PBEsol run on BaSrPdO3 in Imm2 finished: V/N = 16.1 Å3/atom
PBEsol run on xenotime yttrium(III) phosphate finished: V/N = 11.9 Å3/atom; vs experiment: volume 11.87 Å³/atom (diffraction)
MACE-MPA-0 (machine-learned potential) run on 21R-carborundum, -1% uniaxial strain along [0001] finished: V/N = 10.5 Å3/atom; vs experiment: unstrained SiC (P3m1): volume 10.35 Å³/atom (diffraction)
PBE+U run on Ni3O12PbTi4 in Im-3, no. 204 finished: V/N = 10.7 Å3/atom
MACE-MPA-0 (machine-learned potential) run on Cd5Zn5S2Te8 in Cm finished: V/N = 31.1 Å3/atom
PBEsol run on ordered Ge2.5Si0.5N4 in R-3m, no. 166, +3% biaxial strain in the (0001) plane finished: V/N = 10.2 Å3/atom
PET-OMAD-S (machine-learned potential) run on tetragonal PbTiO3 in P4mm, -3% uniaxial strain along [100] finished: V/N = 12.9 Å3/atom; vs experiment: unstrained PbTiO3 (P4mm): volume 12.62 Å³/atom (298 K, diffraction)
PBE run on Ge2PbSi in Pmm2, no. 25, +4.5% uniaxial strain along [100] finished: V/N = 27.8 Å3/atom
rev-vdW-DF2 run on ordered PtSe1.5Te0.5 in P3m1, no. 156 finished: V/N = 22.0 Å3/atom
PET-OMAD-S (machine-learned potential) run on cubic barium metatitanate in Pm-3m, no. 221, -1.5% uniaxial strain along [111] finished: V/N = 12.4 Å3/atom; vs experiment: unstrained BaTiO3 (Pm-3m): volume 12.87 Å³/atom (diffraction)
GFN1-xTB (tight binding) run on ordered Zr0.25Ti0.75O2 in C222, no. 21 finished: V/N = 10.8 Å3/atom
PBEsol run on Bi3BrSe4 in C2/m, no. 12, +1.6% uniaxial strain along [010] finished: V/N = 28.2 Å3/atom
PBEsol run on ordered TiSi0.5Ge0.5 in C2/m, no. 12, -1.2% biaxial strain in the (001) plane finished: V/N = 14.8 Å3/atom
r2SCAN run on Cs2IBr in Fm-3m finished: V/N = 45.1 Å3/atom
PBEsol run on Ge2Pd in I4/mcm, no. 140 finished: V/N = 16.5 Å3/atom
r2SCAN run on ordered Ge0.125Si0.875 in Pmm2, no. 25, at 2 GPa finished: V/N = 20.0 Å3/atom